Within r²SCAN+rVV10, MgSnGe4O6 in Pmm2 is found to have a m_h* (harmonic average over directions) of 0.805 m_0.

Within DFT-PBE, the (11-20) face of ordered Ga0.25Al0.75N in R-3m (5.8 Å film) is found to have an ionization energy of 4.67 eV.

The Cu_Pt defect in PtPdGeSi in P21/m (12.5% Cu) was studied in DFT-PBE, where its lattice parameter a equals 5.712 Å, its b-axis lattice constant equals 3.607 Å, its lattice parameter c equals 6.193 Å, its average distance from the impurity site to the 10 nearest atoms equals 2.727 Å and its volumetric strain based on volume per atom equals -0.390 %.

The (001) face of α-manganese sulfide (10.2 Å film) was studied in DFT-PBE (remark: not the ground state), where its magnetic moment equals 2.36 Bohr magnetons per atom.

Within DFT-PBE, the (11-20) face of WC-type molybdenum mononitride (5.7 Å film) is found to have an electronic density of states near the Fermi level (within about 0.2 eV) of 0.473 states/eV per atom.

A neutral Ga-on-N antisite (site 3 of 4) in Ga3N2P in P3m1 (36-atom cell) was studied in DFT-PBEsol (remark: doubtful), where its electronic density of states near the Fermi level (within about 0.4 eV) equals 0.193 states/eV per atom.

A sheet of BiSbTe3 in C2/m (2 layers) was studied in r²SCAN+D3(BJ), where its ionization energy equals 5.05 eV.

The (110) face of LaTh3Zn2 in Fmm2 (9.7 Å film) was studied in PET-MAD-S 1.6 (machine-learned potential), where its E_surf equals 1.14 J m⁻².

A neutral S vacancy (site 6 of 7) in Cd6ZnS7 in P1 (28-atom cell) was studied in PBE0@PBE, where its calculated largest energy gap near the Fermi level equals 3.184 eV and its calculated E_LUMO − E_HOMO equals 3.184 eV.

The (0001) face of Bi2O3 (bismuth oxide) in R-3c (6.9 Å film) was studied in DFT (r2SCAN) (remark: doubtful: it includes the strain energy of another functional's geometry), where its E_surf equals 0.44 J m⁻².

The V_F^0 defect in ordered Sr0.5Ba0.5F2 in P4/mmm (24-atom cell) was studied in DFT-PBEsol, where its average outward breathing displacement of the defect's nearest neighbours equals 0.004 Å and its maximum host-atom displacement equals 0.070 Å.

Within PET-OMat-S (machine-learned potential), the (11-20) face of ordered In0.2Ga0.8Sb in R3m (8.9 Å film) is found to have an E_surf of 0.40 J m⁻².

Within DFT-PBE, ordered In0.5Al0.5As0.5Sb0.5 in R3m (remark: doubtful) is found to have an electronic density of states near the Fermi level (within about 0.2 eV) of 0.046 states/eV per atom.

Within DFT-PBEsol, the H_i^0 defect in defect chalcopyrite HgIn2Te4 in I-4 (35-atom cell) is found to have a maximum host-atom displacement of 0.388 Å.

Within DFT-PBE, the (11-20) face of Al2O3 (alumina) in R3m (10.6 Å film) (remark: doubtful: it includes the strain energy of another functional's geometry) is found to have an E_surf of 1.44 J m⁻². Experimentally, Al2O3 (phase not stated) has a mean surface energy of 0.905 J/m² (face).

LaScTa2O8 in I-4 was studied in DFT-PBE, where its ρ equals 7.290 g cm⁻³, its avg. NN distance r_NN equals 1.973 Å, its lattice parameter a equals 5.257 Å, its lattice parameter c equals 11.11 Å and its mean nearest-neighbour (NN) distance of tantalum for a coordination number of 4 equals 1.894 Å.

The S_I defect in ordered MgBr1.5I0.5 in P3m1 (11.1% S) was studied in PBEsol+D3, where its calculated largest energy gap near the Fermi level equals 2.995 eV and its calculated E_LUMO − E_HOMO equals 0.000 eV.

TiO2 (titanium dioxide) in P63/mmc was studied in DFT-PBEsol, where its mean clamped-ion dielectric constant equals 3.209. As measured, TiO2 (rutile, P42/mnm) has an electronic permittivity of 7.37 (weighted mean over directions).

Within DFT-PBEsol, the (100) surface of Ag2NiSn in P4/nmm (8.3 Å film) is found to have an E_surf of 1.10 J m⁻².

Within EAM (force field), the (11-20) surface of TaCu in P-6m2 (5.6 Å film) is found to have an E_surf of 2.11 J m⁻².

The (11-20) surface of CaPbS2 in R-3m (4.1 Å film) was studied in HSE06@PBE, where its E_vac − E_CBM equals 2.12 eV.

The V_S^0 defect in Bi2O2S (bismuth oxysulfide) in Fmmm (25-atom cell) was studied in DFT-PBEsol, where its average outward breathing displacement of the defect's nearest neighbours equals 0.016 Å and its maximum host-atom displacement equals 0.062 Å.

The Zn_Mg defect in rutile magnesium fluoride in P42/mnm (1 in 8) was studied in DFT (r2SCAN), where its lattice parameter a equals 4.633 Å, its lattice parameter c equals 3.057 Å, its average distance from the impurity site to the 6 nearest atoms equals 2.027 Å and its volumetric strain based on volume per atom equals 0.825 %.

Within PBE0, the V_As^0 defect (site 1 of 4) in ordered GaP0.2As0.8 in Cm (30-atom cell) is found to have a calculated largest energy gap near the Fermi level of 0.350 eV and a calculated E_LUMO − E_HOMO of 0.000 eV. In experiments on undoped GaP0.2As0.8 (alloy, F-43m), the band gap is 1.62 eV (300 K).

Within rVV10, a two-dimensional structure of MoSSe in P3m1 (3 layers) is found to have an energy of cleavage of 0.50 J m⁻².

Ga3AlO6 in R3 was studied in PW91, where its average volume per atom equals 9.8 Å^3/atom.

The Mo_Zr^0 defect in Li2ZrMoO6 in R3 (40-atom cell) was studied in DFT-PBEsol, where its total spin moment per cell equals 1.976 μB and its maximum site-projected spin moment equals 0.576 μB.

Within DFT-PBEsol, the (010) face of ordered W0.6Mo0.4 in Fmmm (6.7 Å film) is found to have an electronic density of states near the Fermi level (within about 0.2 eV) of 0.976 states/eV per atom.

The (010) face of Si2GeN4 in P21/m (4.4 Å film) was studied in DFT-PBEsol, where its E_vac − E_CBM equals 5.25 eV.

Within DFT-PBE, the Pt_Ru defect in RuFeNiAl in F-43m (1 in 8) (remark: doubtful: the average over energy may be far from the value at the Fermi level itself, and can even change the other way) is found to have a spin polarisation near the Fermi level of -47.31 %.

A sheet of SnSSe in P3m1 (5 layers) was studied in PBE+D3(BJ), where its avg. NN distance r_NN equals 2.638 Å, its thickness between the outermost atoms equals 26.77 Å and its mean layer spacing equals 5.924 Å.

The (11-20) face of ordered Sc0.5In0.5N in P3m1 (3.6 Å film) was studied in B3LYP+D3(BJ)-ATM, where its calculated bandgap equals 2.79 eV.